Calculated properties

Calculations on Si4GeSn3 (Cm) with PBEsol+SOC yield a calculated energy band gap of 0.00 eV.
With HSE12s, we obtain for Ti6N (P-31m) a calculated energy band gap of 0.00 eV.
With HSE12s, we obtain for WMo2C3 (Amm2) a calculated energy band gap of 0.00 eV.
Calculations on BaNi2P2 (I4/mmm) with HSE12 (remark: doubtful: it relaxed to a cell whose proportions differ from the given one's by over 8%) yield a calculated energy band gap of 0.00 eV. In experiments on BaNi2P2 (I4/mmm), the band gap is 0 eV (a metal, no gap).
With HSE06 hybrid DFT, we obtain for Rh2MoMg (P4/mmm) a calculated energy band gap of 0.00 eV.
Calculations on Hf4RhIn (P4/mmm) with HSE06 hybrid DFT yield a calculated energy band gap of 0.00 eV.
Calculations on SnSi2 (I-4m2) (-1% biaxial strain in the (001) plane) with GW (G0W0 from r²SCAN) yield a calculated energy band gap of 0.79 eV.
With DFT (PBEsol), we obtain for Cr2SrSb2 (P-3m1) a calculated energy band gap of 0.00 eV.
Calculations on BiFe2SbO8 (Immm) with HSE06 hybrid DFT (remark: not the ground state; doubtful) yield a calculated energy band gap of 1.58 eV.
With DFT (PBEsol), we obtain for ZrHfO2 (P321) a calculated energy band gap of 0.00 eV.
Calculations on B3AlAsSb3 (P3m1) with DFT (PBEsol) yield a calculated energy band gap of 0.00 eV.
With HSE06 hybrid DFT, we obtain for γ-tellurium(IV) oxide (-2.4% uniaxial strain along [100]) a calculated energy band gap of 4.23 eV. In experiments on unstrained TeO2 (amorphous), the optical gap is 3.44 eV.
Calculations on Ga3BP4 (R3m) (+2% uniaxial strain along [0001], other dimensions held) with HSE06 hybrid DFT yield a calculated energy band gap of 1.62 eV.
With GFN1-xTB (tight binding), we obtain for 3C-carborundum (F-43m) (+1% biaxial strain in the (111) plane) a calculated energy band gap of 1.89 eV. When unstrained SiC (3C, F-43m) is measured, the band gap is 2.4 eV (300 K).
With HSE06 hybrid DFT, we obtain for Ru2LuB2 (I4/mmm) a calculated energy band gap of 0.00 eV.
Calculations on Al2In3P2Sb3 (R3m) (-1.5% uniaxial strain along [1-100]) with optB88-vdW yield a calculated energy band gap of 0.00 eV.
Calculations on anti-ReO3 tricopper nitride with PBEsol+D3(BJ) yield a calculated energy band gap of 0.18 eV. Measurements on it find a band gap of 1.75 eV.
Calculations on ScLa4 (R-3m) (at 2 GPa) with HSE06 hybrid DFT yield a calculated energy band gap of 0.00 eV.
With evGW0@r²SCAN, we obtain for HfSSe (P3m1) (at 2 GPa) a calculated energy band gap of 1.14 eV.
With LDA+SOC, we obtain for Au2Ga2Se3Te (R3m) a calculated energy band gap of 0.00 eV.
Calculations on CsRbHBr (R3m) with HSE06 hybrid DFT yield a calculated energy band gap of 4.08 eV.
Calculations on SnAu2Ag2Sb (P4mm) with DFT-LDA yield a calculated energy band gap of 0.00 eV.
Calculations on Y4SbP2Se (P2/m) (on the lattice of Y4AsP2Se) with BEEF-vdW yield a calculated energy band gap of 0.00 eV.
Calculations on Ga4ZnCaO8 (F-43m) with HSE06 hybrid DFT yield a calculated energy band gap of 4.23 eV.